Computed values

According to hybrid DFT (HSE06), YAgAuIn (space group I-4m2) has a V/N of 21.0 A^3/atom. At the DFT (PBEsol) level, HfWZr2C4 (space group Pmmm) shows a lowest ω_opt(Γ) (< 0 if imaginary) of 91.67 1/cm. According to DFT (r2SCAN), Pb3ZnSe4 (space group Amm2) has a conduction-band effective mass of 0.23 m₀. At the rSCAN level, cubic Hg3Te2Cl2 (space group I213) shows a V/N of 30.2 A^3/atom. Experimentally, Hg3Te2Cl2 (I213) has a volume of 29.01 Å³/atom (diffraction). According to DFT (PBEsol), CuAu-type InMg (remark: doubtful) has an avg. Fermi velocity v_F of 12.64 10⁵ m/s. At the DFT (PBEsol) level, tetragonal ordered Ba0.5Sr0.5Ga (space group P4/mmm) shows an elastic stiffness c13 of 23.41 GPa, an elastic stiffness c33 of 49.02 GPa, an elastic stiffness c44 of 25.76 GPa, an isotropically averaged Drude plasma energy of 4.417 eV, an in-plane Drude plasma frequency of 4.819 eV and a Drude plasma frequency for light polarized along c of 3.479 eV. According to r2SCAN-L, orthorhombic CoPt2 (space group Immm) has a V/N of 14.3 A^3/atom. According to DFT (r2SCAN), rhombohedral Ba2TiSnS6 (space group R-3) has a ΔH_f of -1.56 eV/atom. According to rVV10, triclinic Ta2TiSnS8 (space group P-1) has an average DOS within approximately ±0.4 eV of the Fermi level of 0.408 states/eV per atom, a G_VRH of 25.17 GPa, an aggregate Young's modulus Y (VRH) of 61.50 GPa, an ω_max(Γ) of the simulation cell of 335.8 1/cm and a Poisson's ratio (Hill) of 0.222. According to DFT (r2SCAN), monoclinic HgPb3S2Te2 (space group Cm) (remark: doubtful: the gap is so narrow that the bands may be inverted) has a directionally averaged hole effective mass (harmonic mean) of 0.710 m₀. At the DFT-LDA level, Si3C (space group Imm2) (-3% biaxial strain in the (001) plane) shows an average DOS within approximately ±0.2 eV of the Fermi level of 0.209 states/eV per atom, a ΔE vs. the undeformed cell of 16.99 meV atom⁻¹ and a mean in-plane stress σ_∥ (positive = tensile) of -6.380 GPa. At the r2SCAN+rVV10 level, fluorite-type CoSi2 (space group Fm-3m) (under biaxial strain of +2% in the (111) plane, other dimensions fixed) shows an average DOS within approximately ±0.2 eV of the Fermi level of 0.338 states/eV per atom, an avg. Fermi velocity v_F of 7.573 10⁵ m/s, an isotropically averaged Drude plasma energy of 6.395 eV, an in-plane Drude plasma frequency of 6.377 eV, a Drude plasma frequency for light polarized along c of 6.430 eV and a (ρλ)_avg over directions of 9.525 10⁻¹⁶ Ω m². In experiments on unstrained CoSi2 (Fm-3m), the plasma energy is 5.8 eV (optical). At the PET-OMat-S (machine-learned potential) level, orthorhombic CaNiPd (space group Imma) shows a K_0 of 91 GPa. At the DFT (r2SCAN) level, tetragonal FePdPt2 (space group P4/mmm) (ε_[110] = -1.5%, uniaxial) (remark: without LO-TO splitting) shows a maximum zone-center phonon frequency (no LO-TO splitting) of 215 1/cm. At the hybrid DFT (HSE06) level, hexagonal YHg2 (space group P6/mmm) shows a V/N of 24.1 A^3/atom. As measured, it has a volume of 23.23 Å³/atom (diffraction). At the SevenNet-0 (machine-learned potential) level, monoclinic NaAlSe2O8 (space group C2/m) shows a lowest ω_opt(Γ) (< 0 if imaginary) of 70.72 1/cm. At the DFT (PBEsol) level, trigonal RuPt (space group P-3m1) shows an average DOS within approximately ±0.2 eV of the Fermi level of 1.279 states/eV per atom, an avg. Fermi velocity v_F of 3.952 10⁵ m/s, an isotropically averaged Drude plasma energy of 7.137 eV, an in-plane Drude plasma frequency of 7.706 eV, a Drude plasma frequency for light polarized along c of 5.835 eV and a (ρλ)_avg over directions of 4.997 10⁻¹⁶ Ω m². At the DFT (PBEsol) level, hexagonal V4GaC2P (space group P-6m2) shows an electrical resistivity at 300 K of 20.8 μΩ cm. At the DFT (PBEsol) level, orthorhombic ScIr2AuB2 (space group Cmmm) (remark: without LO-TO splitting) shows a maximum zone-center phonon frequency (no LO-TO splitting) of 653 1/cm. According to hybrid DFT (HSE06), hexagonal NbAgRu (space group P63/mmc) (fixed NbCuAg cell) (remark: without LO-TO splitting) has a maximum zone-center phonon frequency (no LO-TO splitting) of 285 1/cm. At the hybrid DFT (HSE06) level, YRu6P4 (space group P-6m2) shows a theoretical E_gap of 0.00 eV. According to DFT (PBEsol), orthorhombic InS (space group Pnnm) (under biaxial strain of -0.5% in the (001) plane) has a lowest ω_opt(Γ) (< 0 if imaginary) of 39.82 1/cm, an average high-frequency dielectric constant of 10.64 and a long-wavelength index of refraction (isotropic average) of 3.262. At the PBEsol+U level, tetragonal TiSiO4 (space group I-4m2) (remark: doubtful) shows a directionally averaged hole effective mass (harmonic mean) of 1.611 m₀. At the PET-OMat-S (machine-learned potential) level, orthorhombic AgTlSSe (space group I212121) (remark: without LO-TO splitting) shows a maximum zone-center phonon frequency (no LO-TO splitting) of 236 1/cm. At the DFT (PBEsol) level, pyrochlore Lu2Ti2O7 (at a pressure of 6 GPa) shows a lowest ω_opt(Γ) (< 0 if imaginary) of 27.42 1/cm, an average high-frequency dielectric constant of 6.091, a long-wavelength index of refraction (isotropic average) of 2.468 and an extraordinary minus ordinary refractive index of 0.000. According to HSEsol+SOC, rhombohedral Pb4SnSe2Te3 (space group R3m) (under biaxial strain of -4.5% in the (0001) plane) has a theoretical E_gap of 0.00 eV. At the DFT (PBEsol) level, CsSnSb (space group R3m) shows an elastic stiffness c33 of 43.69 GPa, an elastic stiffness c44 of 14.94 GPa, a Poisson's ratio (Hill) of 0.251, a longitudinal wave velocity of the polycrystalline aggregate of 2.823 km s⁻¹, a polycrystalline transverse sound velocity of 1.628 km s⁻¹ and a Debye temperature Θ_D from the average sound velocity of 156.9 K. At the DFT (PBEsol) level, Gd2Si2O7 (space group C2/m) shows a net spin moment of 1.27 μB/atom. At the PET-MAD-S 1.6 (machine-learned potential) level, orthorhombic ordered InP0.75Sb0.25 (space group Amm2) (under biaxial strain of +1.5% in the (100) plane) shows a V/N of 28.4 A^3/atom. At the hybrid DFT (HSE06) level, BaPbCdO2Br2 (space group Cm) shows a V/N of 25.1 A^3/atom. At the PET-MAD-S 1.6 (machine-learned potential) level, trigonal Al3As2Sb (space group P3m1) shows a K_0 of 62 GPa. At the PBEsol+D3(BJ) level, orthorhombic CaZn3O4 (space group Amm2) shows a conduction-band effective mass of 0.24 m₀.